First-principles data

R-diniobium pentoxide; AM05; volume: 14 Å³ per atom; vs experiment: volume 14.64 Å³/atom (diffraction)
Fr5BrClI3 (P-1), P1 order with 42% unlike pairs; r2SCAN; volume: 56 Å³ per atom
C26H18Se2 (P-1), at 1 gigapascals; r2SCAN+D3(BJ); volume: 10 Å³ per atom; vs experiment: C26H18Se2 (P-1) at ambient pressure: volume 11.06 Å³/atom (292 K, diffraction)
V2CrFe (Fm-3m); BEEF-vdW; volume: 12 Å³ per atom
HfVSb (I4/mmm), +1% biaxial strain in the (110) plane; HSE06; volume: 19 Å³ per atom
Ag5 As2 Cu1 S8 (C2), at 1.5 gigapascals; HSE06; volume: 22 Å³ per atom
Cu1 La1 Si1 Zn2 (Imm2); PET-OMAD-S (machine-learned potential); volume: 18 Å³ per atom
CoCuAuNi2 (P4mm), -1.6% biaxial strain in the (001) plane; EAM (force field); volume: 12 Å³ per atom
CsEuTe2 (P63/mmc), -1.2% uniaxial strain along [0001]; PBEsol; volume: 40 Å³ per atom
Hg1 S2 Te3 Zn4 (R3m); PBEsol; volume: 26 Å³ per atom
Si5Ge6C (P3m1), -1.5% uniaxial strain along [0001]; GFN1-xTB (tight binding); volume: 21 Å³ per atom
Ba2 In7 Sn1 (P-4m2), at 0.5 gigapascals; PBEsol; volume: 29 Å³ per atom
Al1 Ge1 Mn2 Rh2 Ti2 (P-4m2); r2SCAN; volume: 13 Å³ per atom
dimagnesium silicate (P-3m1); MACE-MPA-0 (machine-learned potential); volume: 11 Å³ per atom; vs experiment: Mg2SiO4 (Pnma): volume 10.37 Å³/atom (diffraction)
Fe4 Ga1 Ni2 Sn1 (P-4m2); PBEsol; volume: 12 Å³ per atom
Bi4 Cd1 Ga4 Se1 (R3m), at 2 gigapascals; MS-PBEl; volume: 31 Å³ per atom
Ca4 O10 V3 (I4/mmm); r2SCAN; volume: 11 Å³ per atom
ruthenium tetraoxide (C2/c); LDA; volume: 13 Å³ per atom
Mg1 O6 V2 Zr1 (R3), ferromagnetic; r2SCAN; volume: 11 Å³ per atom
Ca3IrO6 (Fm-3m); MACE-MPA-0 (machine-learned potential); volume: 14 Å³ per atom
In1 Ni1 Pt6 (P4/mmm), -1% (100) biaxial strain; MACE-MPA-0 (machine-learned potential); volume: 15 Å³ per atom
Au2 Pb1 Sn3 (P-4m2); PBEsol; volume: 25 Å³ per atom
Ba1 Ca1 Pd2 Si2 (P4mm); OFR2; volume: 23 Å³ per atom
brownmillerite Sr2Fe2O5 (Pbcm), -0.8% uniaxial strain parallel to [010]; rigid-ion Morse (force field) (remark: doubtful: it relaxed to a cell whose proportions differ from the given one's by over 8%); volume: 14 Å³ per atom; vs experiment: unstrained Sr2Fe2O5 (Ima2): volume 13.57 Å³/atom (diffraction)
Ge1 Pd1 Ti1 (P-62m), +2% uniaxial strain parallel to [1-100]; r2SCAN; volume: 16 Å³ per atom; vs experiment: unstrained Ge1 Pd1 Ti1 (P-62m): volume 15.52 Å³/atom (293 K, diffraction)
C10H14O4Pt (P-1), -1.6% (001) biaxial strain; rVV10; volume: 9 Å³ per atom; vs experiment: unstrained C10H14O4Pt (P-1): volume 9.54 Å³/atom (200 K, diffraction)
Au3 In3 Ni4 (P2/m); MACE-MPA-0 (machine-learned potential); volume: 17 Å³ per atom
Pb4 S3 Se2 Sn1 (I4/mmm); r2SCAN; volume: 27 Å³ per atom
Cr1 Ru1 Sb2 (Pmc21), magnetic configuration: parallel; PBEsol; volume: 18 Å³ per atom
Cu3 Ga2 Sb1 (P4/mmm); PBEsol; volume: 15 Å³ per atom
ScHf2VC4 (P2/m); PET-OMAD-S (machine-learned potential); volume: 11 Å³ per atom
Te8 Ti3 V1 (R-3m); rev-vdW-DF2; volume: 27 Å³ per atom